MS2 gives a two-dimensional (2D) nanosheet of MoS2 (two monolayers stacked with a 180° twist, sulfur over hollow sites) an electron affinity (EA) of 4.35 eV.

Stillinger-Weber (force field) predicts that ZnCdHg2S4 (Pm) ((1,1) superlattice) has a volume of 23.6 Å³/atom.

DFT-r2SCAN gives LaAg2 (P6/mmm) a ρ of 7.944 g/cm^3, a mean distance to the closest neighbouring atom of 2.959 Å, a lattice parameter a of 4.799 Å, a cell parameter along the c axis of 3.717 Å and an average bond length from La to its 14 closest atoms of 3.391 Å.

PET-MAD-S 1.6 (machine-learned potential) gives Y3SiGeF (P-4m2) ((2,2) superlattice) a volume of 23.7 Å³/atom.

MACE-MPA-0 (machine-learned potential) predicts that TaNbN2 (Imm2) ((1,1) superlattice) has a volume of 11.0 Å³/atom.

DFT-PBEsol predicts that a two-dimensional (2D) nanosheet of CoTe2 has a DOS within ~0.2 eV of E_F of 0.702 states/eV per atom.

DFT-PBE gives Cu2NiSn (Cmcm) an enthalpy of formation of -0.06 eV per atom. In experiments on Cu2NiSn (alloy, Fm-3m), the formation enthalpy is -56.39 kJ/mol (298 K, tin solution drop calorimetry).

DFT-HSE06 predicts that a two-dimensional (2D) nanosheet of InSe (bilayer, 180° twist, Se on top of In) has an ionization potential (IP) of 6.09 eV.

DFT-PBE gives CdMgZn2S4 (P-42m) an enthalpy of formation of -0.90 eV per atom.

PBE+D3(BJ) gives a sheet of SnSiCS (two layers, turned 180°, Sn over S) a lattice parameter a of 3.480 Å, a mean distance to the closest neighbouring atom of 2.010 Å, a thickness between the outermost atoms of 11.76 Å and a distance between the centres of the two layers of 7.853 Å.

DFT-r2SCAN predicts that InAl3As2P2 (Amm2) (3 + 3 superlattice) has a calculated bandgap of 1.60 eV.

DFT-PBEsol predicts that Hf2CoP (P2_1/m) (remark: doubtful: it includes the strain energy of another functional's geometry) has an enthalpy of formation of -0.99 eV per atom.

optB88-vdW predicts that Ga2NAs (Pmn2_1) has a DOS within ~0.4 eV of E_F of 0.091 states/eV per atom.

PBE+D3(BJ) predicts that a two-dimensional (2D) nanosheet of MoTe2 (two monolayers in the same orientation, tellurium above tellurium) has a lattice parameter a of 3.498 Å, a mean distance to the closest neighbouring atom of 2.718 Å, a thickness between the outermost atoms of 11.27 Å and a distance between the centres of the two layers of 7.635 Å.

PBE+D3(BJ) predicts that a two-dimensional (2D) nanosheet of InGaSTe (bilayer, 180° twist, S on top of Te) (remark: doubtful) has an ionization potential (IP) of 4.57 eV.

PBE+D3(BJ) predicts that PtSTe (P3m1) has a DOS within ~0.4 eV of E_F of 0.271 states/eV per atom.

MACE-MPA-0 (machine-learned potential) gives Ta3Ti (Cmmm) a volume of 17.9 Å³/atom.

DFT (LDA) gives Cs2CdPbF6 (Fm-3m) ((1,1) superlattice) an average electron effective mass of 0.64 mₑ.

DFT-PBE predicts that Ta2CN (Pmm2) has a ρ of 14.34 g/cm^3, a mean distance to the closest neighbouring atom of 2.242 Å, a lattice parameter a of 2.881 Å, a b-axis lattice constant of 3.004 Å, a cell parameter along the c axis of 5.192 Å and an average bond length from Ta to its 6 closest atoms of 2.253 Å.

DFT-PBEsol predicts that gamma-TiAl (P4/mmm) (1 + 1 superlattice) has a volume of 15.8 Å³/atom.

PET-OMat-S (machine-learned potential) gives KTlTeCl6 (R-3m) ((2,2) superlattice) an enthalpy of formation of -1.23 eV per atom.

PBE+D3(BJ) gives a two-dimensional (2D) nanosheet of VTeSe (two stacked monolayers, same orientation, selenium over hollow sites) (remark: doubtful) a DOS within ~0.2 eV of E_F of 0.366 states/eV per atom and a spin polarization around the Fermi energy of -22.61 %.

vdW-DF-cx gives Zn3Cd3S2Se2Te2 (Pm) (1 + 1 superlattice) a directionally averaged hole effective mass (harmonic mean) of 0.295 mₑ.

DFT-PBEsol predicts that PdAs2 (C2/c) has a directionally averaged hole effective mass (harmonic mean) of 0.197 mₑ, a modulus of rigidity (Hill average) of 43.14 GPa, a polycrystalline Young's modulus (Hill) of 111.5 GPa, a Poisson's ratio (Hill) of 0.293, a v_L (polycrystal) of 4.478 km/s and a polycrystalline transverse sound velocity of 2.424 km/s.

DFT (LDA) predicts that a sheet of Si3H (two layers, turned 180°, H over a hollow) has a calculated bandgap of 0.75 eV.

DFT-r2SCAN predicts that HfSnGeSiO8 (Cmm2) (1 + 1 superlattice) has a directionally averaged hole effective mass (harmonic mean) of 1.551 mₑ.

SevenNet-0 (machine-learned potential) gives CoNiTa4 (P4/mmm) (1 + 1 superlattice) a bulk modulus K of 176 GPa.

DFT (LDA) gives a sheet of GeBi2Te4 (two layers, parallel, Te over a deeper Te) an adhesion energy between the two layers of 0.285 J/m².

DFT-PBEsol predicts that Cd2AsCl (P3m1) has a lattice parameter a of 4.433 Å, a cell parameter along the c axis of 6.738 Å, a ρ of 4.853 g/cm^3, a mean distance to the closest neighbouring atom of 2.605 Å and an average bond length from As to its 4 closest atoms of 2.561 Å.

DFT-PBE predicts that NiPdGe2 (Pmn2_1) ((2,2) superlattice) has a ρ of 8.469 g/cm^3, a mean distance to the closest neighbouring atom of 2.430 Å, a lattice parameter a of 3.572 Å, a b-axis lattice constant of 11.18 Å, a cell parameter along the c axis of 6.095 Å and an average bond length from Ni to its 10 closest atoms of 2.628 Å.

DFT-HSE06 gives a two-dimensional (2D) nanosheet of Al2SeS an ionization potential (IP) of 6.65 eV.

r2SCAN+D3(BJ) gives a two-dimensional (2D) nanosheet of Ga2TeSe (two monolayers stacked with a 180° twist, tellurium over hollow sites) (remark: doubtful) an ionization potential (IP) of 5.72 eV.